Calculated properties

HSE06 predicts that Rb$_2$HfIBr$_5$ (I4mm) (+2.25% shear deformation between [110] and [001]) has a calculated bandgap of 3.78 eV.
PBEsol predicts that Cs$_2$SnBrCl$_3$I$_2$ (Fmm2) (under biaxial strain of +2% in the (100) plane) (remark: doubtful) has an average ε$_∞$ of 3.811 and a static refractive index n(0) averaged over directions of 1.952.
PBEsol+DMFT gives Nb$_4$Pt (R$\bar{3}$m) a highest long-lived on-site d-electron moment in the paramagnetic (PM) phase of 0.141 Bohr magnetons, a largest unscreened (instantaneous) d-shell local moment of 1.744 Bohr magnetons and a m*/m$_{band}$ of 1.106.
PBEsol+DMFT gives PdGa7 (Fm-3m) a highest long-lived on-site d-electron moment in the paramagnetic (PM) phase of 0.017 Bohr magnetons, a largest unscreened (instantaneous) d-shell local moment of 0.729 Bohr magnetons and a m*/m$_{band}$ of 1.004.
SCAN0 gives CsLi2BiBr6 (R-3) a calculated lowest direct band-gap energy E$_{dir}$ of 5.146 eV.
PBEsol predicts that In$_5$AlAs$_6$ (P3m1) (uniaxial strain ε = -1.5% along [1$\bar{1}$00]) has a volume of 27.1 Å³/atom.
PBEsol predicts that LaIrAs (I4$_1$md) has a min. optical phonon freq. at Γ (imag. as negative) of 61.65 1/cm.
r2SCAN predicts that TaPtRhZn (I$\bar{4}$m2) has a volume of 14.8 Å³/atom.
GAM predicts that LiSrP (P4/nmm) (remark: without LO-TO splitting) has a maximum zone-center phonon frequency (no LO-TO splitting) of 379 1/cm.
TM predicts that NaBC (P6$_3$/mmc) (biaxially strained by +3% in the (0001) plane, cell otherwise fixed) has a strain energy E$_s$ of 27.65 meV atom⁻¹ and a half-trace of the in-plane stress tensor (compression negative) of 15.13 GPa.
LDA gives fluorite-type CoSi$_2$ (under biaxial strain of +1% in the (111) plane) a volume of 12.5 Å³/atom. Measurements on unstrained CoSi2 (Fm-3m) find a volume of 12.87 Å³/atom (diffraction).
PET-OMAD-S (machine-learned potential) gives MgTi$_2$C (R$\bar{3}$m) (remark: without LO-TO splitting) a maximum zone-center phonon frequency (no LO-TO splitting) of 679 1/cm.